Computed values

compound  symmetry  system  expt.  functional  remark  result
Ge₂Se₃ (11-1)  P2₁/c, #14  -  -  r2SCAN+rVV10  perhaps lowered by a distortion  surface energy γ 0.31 J/m^2
lithium cobalt phosphate  Cc, #9  -  LiCoPO4 (Pnma): volume = 10.11 Å³/atom (300 K, diffraction)  r2SCAN+U  -  atomic volume 12.0 Å3/atom
zinc-blende beryllia  -  -  BeO (P63mc): thermal conductivity = 370 W/(m K) (300 K)  Boltzmann equation in the hybrid HSE06  -  relative coherence contribution to the lattice thermal conductivity at 300 K (BTE, HSE06) 0.00 %; max/min LTC anisotropy at 300 K (DFT-HSE06 + BTE) 1.00; min. principal κL (300 K, BTE, HSE06) 468.40 W/mK; mean frequency-normalised phonon linewidth at 300 K from HSE06 Boltzmann transport 0.20 %; average lattice thermal conductivity at 300 K (HSE06) 468.4 W/mK
Sr6ScAl(BO3)6  R-3  temperature: 300  -  Boltzmann equation in the hybrid HSE06  -  direction-averaged lattice thermal conductivity κ_lat at 300 K from the HSE06 phonon BTE 2.44 W/mK; min. principal κL (300 K, BTE, HSE06) 2.17 W/mK; max/min LTC anisotropy at 300 K (DFT-HSE06 + BTE) 1.36; mean frequency-normalised phonon linewidth at 300 K from HSE06 Boltzmann transport 2.33 %; relative coherence contribution to the lattice thermal conductivity at 300 K (BTE, HSE06) 17.44 %
Zn4TeS3  Pmn21  -  -  r2SCAN+rVV10  -  ΔEf -0.83 eV atom⁻¹
CrSnAsO6  P42nm  -  -  r2SCAN+U  -  elastic shear modulus 120 GPa; Young modulus 306 GPa
2H-tungsten diselenide  -  -  smallest direct gap = 1.78 eV (2H, single crystal, 117 K, A exciton series limit, n = 2 to 5, thickness above 200 nm, exciton absorption series)  HSE06  -  calculated minimum direct energy gap 1.94 eV
monoclinic GaAlO₃  -  -  -  HSE06  -  atomic volume 9.8 Å3/atom
Li₂SnTeO₆  Pnn2, #34  -  -  r2SCAN+rVV10  -  ρ_calc 5.48 g/cm^3; formation energy with respect to competing phases -12 meV atom⁻¹; cohesion energy 4.44 eV atom⁻¹
Mn₃FeGe₂  Amm2, #38  double counting: fixed, bands: r2scan, kelvin: 600, wavelength: 5000  -  r2SCAN+DMFT at 600 K with a fixed double counting, paramagnetic, from the conductivity under 0.5 eV  -  DMFT plasma frequency from the optical conductivity below 0.5 eV 3.66 eV
CsCuSe₂ (011)  Pmmm, #47  -  -  r2SCAN  -  surface energy γ 0.20 J/m^2
YPd7As2  I4/mmm  -  -  phonons alone in r2SCAN, at 300 K  -  r2SCAN electron mean free path at 300 K, including any spin-orbit correction 9.1 nm; ρph(300 K) 26.70 μΩ cm
V₄Mo₂O₁₃  P1, #1  -  -  r2SCAN+U  -  bulk modulus K 69 GPa
Ca₂BiO₂(AsO₄)  Cmc2₁, #36  -  volume = 14.75 Å³/atom (diffraction)  HSE06  -  atomic volume 14.9 Å3/atom
Be₂PbSiP₄ (100)  I-4, #82  -  -  r2SCAN  -  surface energy γ 0.95 J/m^2
NbIrGe  Pnma, #62  -  -  PBEsol  -  magnetic moment 0.00 μB/atom
GaTaN₂  P6₃/mmc, #194  -  -  r2SCAN  -  calculated minimum direct energy gap 0.93 eV
Cu2MnSiS4  I-4  -  -  r2SCAN  without LO-TO splitting  highest optical phonon frequency at Γ 488 cm-1
Fe₃Pt₁₃  Amm2, #38  -  -  r2SCAN  -  bulk modulus K 245 GPa
Zr₄Se  P2/c, #13  -  -  r2SCAN  -  ρ_calc 6.23 g/cm^3; formation energy with respect to competing phases 168 meV atom⁻¹; cohesion energy 5.52 eV atom⁻¹; N(EF) 0.62 per eV per atom
Co₂Mn₃O₈ (010)  Pmn2₁, #31  -  -  r2SCAN  -  ionization energy 6.09 eV
Bi₆SnO₁₂  R-3, #148  -  -  r2SCAN  -  ρ_calc 9.06 g/cm^3; formation energy with respect to competing phases 96 meV atom⁻¹; cohesion energy 3.93 eV atom⁻¹; N(EF) 0.44 per eV per atom
MgCd₂Te₃ (130)  Imm2, #44  -  -  r2SCAN  -  surface energy γ 0.40 J/m^2
KZn₄Sb₃O₁₂  R3, #146  -  -  r2SCAN  -  lattice thermal conductivity along the a axis at 300 K from the Boltzmann transport equation with r2SCAN 5.07 W/mK; lattice thermal cond. κ_latt ∥ b (T = 300 K, r2SCAN, Boltzmann eq.) 5.07 W/mK; lattice thermal conductivity along the c axis at 300 K (BTE, r2SCAN) 5.77 W/mK; mean free path above which phonons carry half of the heat at 300 K (Boltzmann transport, r²SCAN) 81.4 nm; isotropic average of the lattice thermal conductivity tensor at 300 K without isotopic disorder (phonon Boltzmann equation, r2SCAN meta-GGA) 5.34 W/mK; 4ph scattering rate Γ_4ph normalised by the total rate for heat-carrying modes at 300 K (BTE with r2SCAN force constants) 6.4 %